{"compound": "MnRbCl3", "space_group": "P6_3/mmc", "method": "r²SCAN+U", "cell volume per atom [Å³/atom]": 27.2}
{"compound": "ZrLa2CaO6", "space_group": "R3", "method": "r2SCAN", "cell volume per atom [Å³/atom]": 15.0}
{"compound": "NiKCl3", "space_group": "Pm-3m", "observed": "NiKCl3 (P63cm): volume = 23.80 Å³/atom (diffraction)", "method": "r²SCAN+U+rVV10", "cell volume per atom [Å³/atom]": 22.1}
{"compound": "FeRb2IO6", "space_group": "Fm-3m", "method": "r²SCAN+rVV10", "cell volume per atom [Å³/atom]": 12.6}
{"compound": "BeMn4Zr2N2", "space_group": "Ama2", "method": "r²SCAN+rVV10", "cell volume per atom [Å³/atom]": 12.7}
{"compound": "RaSr2I6", "space_group": "P-31m", "method": "r²SCAN+rVV10", "cell volume per atom [Å³/atom]": 48.6}
{"compound": "hexagonal Bi2Ge2Te5", "space_group": "P-3m1", "method": "r²SCAN+rVV10", "cell volume per atom [Å³/atom]": 31.1}
{"compound": "Si3I4Cl4", "space_group": "C2", "method": "rev-vdW-DF2", "cell volume per atom [Å³/atom]": 36.0}
{"compound": "AgYS2", "space_group": "R-3m", "method": "r2SCAN", "cell volume per atom [Å³/atom]": 21.4}
{"compound": "Mo4CoB3", "space_group": "I4/mcm", "method": "PBE", "cell volume per atom [Å³/atom]": 11.1}
{"compound": "MnSr4O5", "space_group": "R-3m", "method": "r²SCAN+U", "cell volume per atom [Å³/atom]": 16.7}
{"compound": "Bi5Pd3Cs", "space_group": "P6/mmm", "method": "r2SCAN", "cell volume per atom [Å³/atom]": 31.3}